r²SCAN run on SnNiAg in P4/nmm finished: formation energy = 0.0 eV per atom
PBEsol+SOC run on AgIn2 in Fm-3m finished: calculated band gap = 0.0 eV; vs lab value: AgIn2 (C16, I4/mcm): band gap = 0 eV (a metal, no gap)
MN12-SX run on AlPSe4 in I-4, cell parameters taken from AlPS4 finished: calculated smallest direct gap = 2.539 eV
HSE06 run on Pt3Hf5 in P-4m2 finished: volume = 19 Å³ per atom
PET-OMat-S (machine-learned potential) run on CaCs2Br2I2 in I4/mmm finished: elastic constant C44 = 2.86 GPa, highest zone-centre vibration of the computed cell = 182.8 cm⁻¹, Poisson's ratio (Hill average) = 0.296, longitudinal speed of sound in a polycrystal = 2.316 km/s, transverse speed of sound in a polycrystal = 1.247 km/s, elastic Debye temperature = 115.2 K
PET-MAD-S 1.6 (machine-learned potential) run on chalcopyrite BeSiN2, +2% equibiaxial strain in (110) finished: volume = 9 Å³ per atom; vs lab value: unstrained BeSiN2 (Pna21): volume = 8.36 Å³/atom (diffraction)
HSE06 run on MoSrF6 in I4/m, uniaxial [110] strain of +1% finished: magnetic moment = 0.2 μB per atom
PBEsol run on Al2GaN3 in P3m1, under 1.5 GPa pressure (remark: without LO-TO splitting) finished: highest zone-center phonon = 780 cm⁻¹
r2SCAN+D4 run on CuAgB2S4 in I-4 finished: calculated smallest direct gap = 2.235 eV
HSE06+D3(BJ) run on PtSe2Br6 in P-1 finished: electron effective mass = 0.50 electron masses
optB86b-vdW run on C54 TiGe2 in Fddd, +1% biaxial strain in the (001) plane finished: density of states within about 0.2 eV of the Fermi level = 0.372 states/eV per atom, energy relative to the unstrained cell = 2.122 meV/atom, mean in-plane stress, positive in tension = 2.185 GPa
MACE-MPA-0+D3(BJ) (machine-learned potential) run on C6N6O3 in P63/m finished: elastic constant C44 = 3.06 GPa, Poisson's ratio (Hill average) = 0.337